{"formula": "TiSnBa2O6", "sg": "Amm2, orthorhombic", "case": "(001) in-plane biaxial strain of -0.5%", "xc": "rigid-ion Morse (force field)", "remark": "doubtful", "volume [Å³/atom]": 13}
{"formula": "V2CoSe4", "sg": "C2/m, monoclinic", "case": "ε = +2% along [100], all other strain components zero", "xc": "DFT-LDA", "density of electronic states g(E) within roughly 0.2 eV on either side of the Fermi level [states/eV per atom]": 0.798, "E(ε) − E(0) [meV atom⁻¹]": 4.453, "uniaxial normal stress (compression negative) [GPa]": 4.218}
{"formula": "PdZn3", "sg": "P-6m2", "xc": "GGA-PBEsol", "density of electronic states g(E) within roughly 0.2 eV on either side of the Fermi level [states/eV per atom]": 0.320, "average band velocity magnitude at EF [10⁵ m/s]": 7.896, "GH [GPa]": 38.64, "Hill-averaged Young's modulus [GPa]": 104.1, "c11 [GPa]": 150.1, "c12 [GPa]": 90.16}
{"formula": "In4CN3", "sg": "Pm-3m, cubic", "xc": "MACE-MPA-0 (machine-learned potential)", "formation energy from the elements [eV/atom]": 0.5}
{"formula": "PbZnV4C2", "sg": "P-6m2, hexagonal", "case": "cell parameters taken from Ti4ZnPbC2", "xc": "GGA-PBE", "nearest-neighbor distance averaged over all atoms [Å]": 2.315, "mean V-site bond distance (CN = 3) [Å]": 2.068}
{"formula": "AgCuCoAl", "sg": "F-43m", "case": "at 10 GPa", "xc": "GGA-PBEsol", "cell parameter a [Å]": 5.796, "theoretical density [g/cm3]": 8.780, "nearest-neighbor distance averaged over all atoms [Å]": 2.510, "mean Al-site bond distance (CN = 8) [Å]": 2.510}
{"formula": "ordered Sn0.25Si0.75O2", "sg": "Imm2, orthorhombic", "xc": "SevenNet-0 (machine-learned potential)", "incompressibility [GPa]": 231}
{"formula": "Ni3Pt5", "sg": "Cmm2, orthorhombic", "xc": "MACE-MPA-0 (machine-learned potential)", "formation energy from the elements [eV/atom]": 0.0}
{"formula": "lanthanum yttrium oxide", "sg": "P3m1, trigonal", "case": "pressurized to 10 GPa", "xc": "GGA-PBEsol", "cell parameter a [Å]": 3.732, "cell parameter along the c axis [Å]": 5.665, "theoretical density [g/cm3]": 6.704, "nearest-neighbor distance averaged over all atoms [Å]": 2.270, "shortest La–neighbor distance in the first coordination shell [Å]": 2.286, "longest La–X distance (X = first-shell neighbor) [Å]": 2.532}
{"formula": "SnTiSi2O8", "sg": "Pmmm, orthorhombic", "xc": "GGA-PBE", "directional harmonic mean hole mass ⟨1/mh*⟩⁻¹ [mₑ]": 1.839}
{"formula": "AgGdGe", "sg": "P-62m, hexagonal", "case": "(0001) in-plane biaxial strain of +0.8%", "xc": "DFT-LDA", "density of electronic states g(E) within roughly 0.2 eV on either side of the Fermi level [states/eV per atom]": 0.185, "spin polarisation near the Fermi level [%]": -17.10, "maximum local spin moment [Bohr magnetons]": 6.934}
{"formula": "Pb3Si5", "sg": "Pmm2, orthorhombic", "case": "(001) in-plane biaxial strain of +1%", "xc": "r²SCAN", "cell parameter a [Å]": 4.098, "cell length b [Å]": 4.286, "cell parameter along the c axis [Å]": 12.35, "theoretical density [g/cm3]": 5.833, "nearest-neighbor distance averaged over all atoms [Å]": 2.513, "shortest Si–neighbor distance in the first coordination shell [Å]": 2.411}
{"formula": "TaSi2C3", "sg": "I-4m2, tetragonal", "xc": "PET-OMat-S (machine-learned potential)", "remark": "without LO-TO splitting", "highest Γ-point phonon frequency [cm-1]": 780}
{"formula": "GaAgK2F6", "sg": "Fm-3m, cubic", "xc": "GLLB-SC", "computed smallest direct gap [eV]": 5.104}
{"formula": "CdZnO2", "sg": "Pmc21", "case": "P1 order with 67% unlike pairs", "xc": "MACE-MPA-0 (machine-learned potential)", "formation energy from the elements [eV/atom]": -1.3}
{"formula": "Zr3TiO8", "sg": "C222", "xc": "SevenNet-l3i5 (machine-learned potential)", "volume [Å³/atom]": 14}
{"formula": "CaMgGeSe3", "sg": "P-6", "xc": "r²SCAN", "lowest optical phonon frequency at Γ (imaginary shown as negative) [cm-1]": -147.4}
{"formula": "Al9Co2Eu", "sg": "P6/mmm, hexagonal", "case": "pressurized to 15 GPa", "experimental value": "Al9Co2Eu (P6/mmm) at ambient pressure: volume = 17.40 Å³/atom (293 K, diffraction)", "xc": "PET-OMat-S (machine-learned potential)", "volume [Å³/atom]": 15}
{"formula": "Co3Cu3Sn2", "sg": "Pmm2", "case": "+2.4% uniaxial strain along [100], other dimensions held", "xc": "GGA-PBE", "density of electronic states g(E) within roughly 0.2 eV on either side of the Fermi level [states/eV per atom]": 0.947, "spin polarisation near the Fermi level [%]": -49.67, "maximum local spin moment [Bohr magnetons]": 1.139}
{"formula": "MnPdS2", "sg": "Pmm2, orthorhombic", "xc": "PET-OMat-S (machine-learned potential)", "remark": "not the ground state", "incompressibility [GPa]": 54}
{"formula": "PbMn3Cr4O12", "sg": "Im-3", "xc": "PBE+U", "formation energy from the elements [eV/atom]": -2.1}
{"formula": "antifluorite silver telluride", "experimental value": "Ag2Te (P21/c): volume = 22.61 Å³/atom (diffraction)", "xc": "DFT-LDA", "volume [Å³/atom]": 23}
{"formula": "Sc4GaN5", "sg": "C2/m", "xc": "GGA-PBE", "remark": "without LO-TO splitting", "highest Γ-point phonon frequency [cm-1]": 605}
{"formula": "MnLiCs2F6", "sg": "Fm-3m, cubic", "xc": "r²SCAN+rVV10", "net spin moment [μB/atom]": 0.4}
{"formula": "GeSi3C3Sn", "sg": "Cm, monoclinic", "case": "(100) in-plane biaxial strain of -0.5%", "xc": "GGA-PBE", "volume [Å³/atom]": 14}
{"formula": "WNb3Se7Te", "sg": "P3m1", "case": "-0.75% biaxial strain in the (0001) plane", "xc": "PBE+D3(BJ)", "remark": "doubtful", "density of electronic states g(E) within roughly 0.4 eV on either side of the Fermi level [states/eV per atom]": 0.599}
{"formula": "L1₁-ordered PtCu", "xc": "MS2", "remark": "doubtful", "density of electronic states g(E) within roughly 0.2 eV on either side of the Fermi level [states/eV per atom]": 0.423}
{"formula": "B2NAs", "sg": "P-4m2, tetragonal", "case": "(110) in-plane biaxial strain of -0.5%", "xc": "DFT-LDA", "computed energy band gap [eV]": 0.0}
{"formula": "γ-tellurium dioxide", "case": "+1.6% [100] uniaxial strain", "experimental value": "unstrained TeO2 (alpha-TeO2 (paratellurite), P41212): smallest direct gap = 3.79 eV (powder, diffuse reflectance spectroscopy)", "xc": "PBE+D3(BJ)", "computed smallest direct gap [eV]": 3.000}
{"formula": "B6P", "sg": "R-3m", "case": "-1% biaxial strain in the (10-10) plane", "xc": "GGA-PBEsol", "static εr": 8}
{"formula": "Eu3BaF4Cl4", "sg": "P4mm, tetragonal", "xc": "PBE+U", "maximum local spin moment [Bohr magnetons]": 6.740}
{"formula": "ordered GaP0.5As0.5", "sg": "P3m1, trigonal", "case": "(0001) in-plane biaxial strain of +3%", "xc": "r²SCAN", "electron effective mass [mₑ]": 0.15}